Computed values

DFT (PBEsol) run on Ge2BiSbTe5 in Cm, No. 8 finished: lattice constant a = 13.45 Å, lattice constant b = 6.059 Å, lattice constant c = 9.514 Å
DFT (r2SCAN) run on NbSi2C3 in P3m1, neutral C-on-Si antisite (site 1 of 2), 24-atom cell finished: mean outward shift of the defect site's first shell of neighbours = -0.208 Å, largest shift of a host atom = 0.416 Å
DFT (PBEsol) run on PdSn4 in Ccce, No. 68 finished: volume = 23.6 Å³/atom [experiment: volume = 23.55 Å³/atom (diffraction)]
DFT (PBEsol) run on CoNiCu in P3m1, No. 156 finished: volume = 10.7 Å³/atom